DFT results

orthorhombic Mg<sub>3</sub>Cd<sub>2</sub>S<sub>3</sub>Se<sub>2</sub> in Imm2, -1.6% equibiaxial strain in (010) | DFT (PBEsol) | effective mass of electrons 0.18 m_e
Ir3NiCu2 in P4mm | SevenNet-l3i5 (machine-learned potential) | ΔH<sub>f</sub> 0.06 eV per atom
tetragonal CuPd<sub>6</sub>Pt in P4/mmm | DFT (r2SCAN) | cell volume per atom 14.6 Å³/atom
AuCu3-type Al<sub>3</sub>Pu, +1.5% equibiaxial strain in (001) | DFT (PBEsol) | cell volume per atom 19.0 Å³/atom
PbZnSnS3 in P3m1 | DFT (PBEsol) | ΔH<sub>f</sub> -0.47 eV per atom
hexagonal Pb<sub>3</sub>Si<sub>3</sub>N<sub>8</sub> in P-6, -1.6% equibiaxial strain in (0001) | PBEsol0 | calculated direct gap E<sub>g</sub>,dir 2.114 eV
tetragonal Ga<sub>2</sub>MgTe<sub>4</sub> in I422, at p = 6 GPa | AM05 | electronic density of states near the Fermi level (within about 0.2 eV) 0.094 states/eV per atom
N-Nb2O5 in C2/m, -1.2% biaxial strain in the (001) plane | PET-MAD-S 1.6 (machine-learned potential) | cell volume per atom 13.8 Å³/atom; vs observed: unstrained Nb2O5 (C2/c): volume = 11.91 Å³/atom (diffraction)
rock-salt CdO | DFT (r2SCAN) | unit-cell parameter a 4.706 Å | D<sub>calc</sub> 8.184 g cm⁻³ | mean NN distance 2.353 Å | shortest center-to-vertex distance in the O coordination polyhedron 2.353 Å | largest O–ligand distance in the first coordination shell 2.353 Å; vs observed: a = 4.689 Å (298 K), density = 8.1 g/cm³ (298 K)
NpNi2Si2 in I4/mmm, +2.25% biaxial strain in the (110) plane | DFT (r2SCAN) (remark: doubtful) | cell volume per atom 15.3 Å³/atom
orthorhombic FeB<sub>4</sub>, +3% equibiaxial strain in (001) | DFT (r2SCAN) | cell volume per atom 7.4 Å³/atom; vs observed: unstrained FeB4 (Pnnm): volume = 7.28 Å³/atom (diffraction)
tetragonal GaZnMg<sub>4</sub> in P4/mmm, -1.5% uniaxial strain parallel to [100] | DFT (r2SCAN) (remark: doubtful) | c 11.14 Å
monoclinic NpLi<sub>3</sub>S<sub>4</sub> in C2/c | DFT (PBEsol) | net magnetization 0.25 μ_B/atom
tetragonal Co<sub>3</sub>Ta in I4/mmm | DFT (PBEsol) | D<sub>calc</sub> 12.64 g cm⁻³ | mean NN distance 2.545 Å | unit-cell parameter a 3.600 Å | c 7.254 Å | avg. NN distance at the Ta site (12 neighbors) 2.552 Å; vs observed: Co3Ta (α, Cu3Au type, Pm-3m): density = 12.25 g/cm³ (X-ray density, metastable phase, X-ray diffraction)
monoclinic TiNaPO<sub>5</sub> in C2/c | hybrid DFT (HSE06) | ΔH<sub>f</sub> -2.75 eV per atom
cubic Mg<sub>2</sub>Ge, +1% equibiaxial strain in (111) | MN12-SX | calculated direct gap E<sub>g</sub>,dir 1.010 eV; vs observed: unstrained Mg2Ge (Fm-3m): smallest direct gap = 1.64 eV
CAtN in R3m | rVV10 | cell volume per atom 26.3 Å³/atom
orthorhombic HfGeSeTe<sub>3</sub> in Cmc2<sub>1</sub>, at p = 2 GPa | rev-vdW-DF2 | cell volume per atom 26.8 Å³/atom
trigonal Pb<sub>2</sub>SrTe<sub>3</sub> in P-3m1 | hybrid DFT (HSE06) | bulk modulus 39 GPa
orthorhombic CrIrSc<sub>2</sub>O<sub>8</sub> in Cmmm | MS-B86bl (remark: doubtful: it includes the strain energy of another functional's geometry) | ΔH<sub>f</sub> -1.95 eV per atom
C8H18N4O6 in P21/c, at 2 GPa | HSE06+D3(BJ) (remark: doubtful: the result may have an error that comes from the set-up or the analysis) | effective mass of electrons 5.55 m_e
orthorhombic Pt<sub>2</sub>Pd<sub>3</sub>Fe<sub>3</sub> in Pmmm | EAM (force field) (remark: without LO-TO splitting) | top zone-centre optical mode 244 cm⁻¹
monoclinic Mg<sub>4</sub>SrO<sub>5</sub> in C2/m | DFT (r2SCAN) | hole effective mass m<sub>h</sub>* harmonically averaged over directions 0.988 m_e
tetragonal Ir<sub>3</sub>MoZr<sub>4</sub> in I4/mmm | DFT (PBEsol) | ΔH<sub>f</sub> -0.69 eV per atom